| crystal | space group | system | functional | remark | result | experiment |
|---|---|---|---|---|---|---|
| Mg₂PdO₄ | Imma | neutral O vacancy (next to 3 Mg and 1 Pd), 56 atoms/cell | HSE06 hybrid DFT | doubtful | calculated largest Eg near the Fermi energy 1.064 eV | - |
| MgLa₂TiO₆ | C2/m | neutral O vacancy (5-fold site), 30 atoms/cell | HSE06 hybrid DFT | - | calculated largest Eg near the Fermi energy 3.246 eV; calculated gap between the highest occupied and lowest unoccupied levels 1.360 eV | - |
| Cu₂CdGeSe₃Te | Cm | S substitutional on Te, site fraction 1/4 | HISS | - | calculated largest Eg near the Fermi energy 1.179 eV; calculated gap between the highest occupied and lowest unoccupied levels 1.179 eV | - |
| ZnSiO₃ | Ibam | vanadium substitutional on Zn, site fraction 1/8 | DD-PBE0 | doubtful | calculated largest Eg near the Fermi energy 3.826 eV | - |
| Cd8SeTe7 | Fmm2 | Sb substituting for Te (site 1 of 3), 7.14% Sb | OFR2 | - | calculated largest Eg near the Fermi energy 0.634 eV; calculated gap between the highest occupied and lowest unoccupied levels 0.000 eV | - |
| NaRhSe₂ | R3̄m | neutral Rh-on-Se antisite defect, 28 atoms/cell | r²SCAN50 | doubtful | calculated largest Eg near the Fermi energy 3.678 eV | - |
| SrBi₂O₆ | P3̄1m | vanadium substitutional on Bi, site fraction 1/6 | SCAN+rVV10 | - | calculated largest Eg near the Fermi energy 1.736 eV; calculated gap between the highest occupied and lowest unoccupied levels 1.736 eV | undoped SrBi2O6 (P-31m): optical gap = 1.93 eV (diffuse reflectance) |
| CsOsNO3 | Pnma | P substituting for O (3-fold site), 1 in 12 | GAM | - | calculated largest Eg near the Fermi energy 0.996 eV; calculated gap between the highest occupied and lowest unoccupied levels 0.996 eV | - |
| MgCd6ZnSe8 | P-42m | - | DFT (PBEsol) | - | calculated largest Eg near the Fermi energy 0.801 eV; calculated gap between the highest occupied and lowest unoccupied levels 0.801 eV | - |
| Pb₄Sn₄Se₃Te₅ | Cm | Bi substitutional on Pb (site 1 of 3), site fraction 1/8 | r2SCAN meta-GGA | - | calculated largest Eg near the Fermi energy 0.281 eV; calculated gap between the highest occupied and lowest unoccupied levels 0.000 eV | - |
| Ga2Al5As7 | R3m | - | GW (G₀W₀@r²SCAN) | - | calculated largest Eg near the Fermi energy 1.845 eV; calculated gap between the highest occupied and lowest unoccupied levels 1.845 eV | - |
| Tl₂SeI₄ | I4/mmm | neutral O in an interstitial position, 28 atoms/cell | r²SCAN+rVV10 | - | calculated largest Eg near the Fermi energy 1.200 eV; calculated gap between the highest occupied and lowest unoccupied levels 1.200 eV | - |
| Gd₃SbO₇ | Cmcm | N substitutional on O (site 1 of 4), site fraction 1/28 | r2SCAN meta-GGA | - | calculated largest Eg near the Fermi energy 1.401 eV; calculated gap between the highest occupied and lowest unoccupied levels 1.378 eV | - |
| tetragonal BaMoO₄ | - | - | HSE06 hybrid DFT | - | calculated largest Eg near the Fermi energy 5.710 eV; calculated gap between the highest occupied and lowest unoccupied levels 5.710 eV | optical gap = 4.47 eV (scheelite, powder, ball-milled 30 min at 850 rpm, crystallite size 27 nm, UV-Vis absorption) |
| ZrSiO4 | I41/amd | - | HSE12s | - | calculated largest Eg near the Fermi energy 6.922 eV; calculated gap between the highest occupied and lowest unoccupied levels 6.922 eV | band gap = 7.1 eV (estimate from synchrotron-excited luminescence spectra) |
| Cd7Se5Te2 | I-4m2 | - | TASK | - | calculated largest Eg near the Fermi energy 1.728 eV; calculated gap between the highest occupied and lowest unoccupied levels 1.728 eV | - |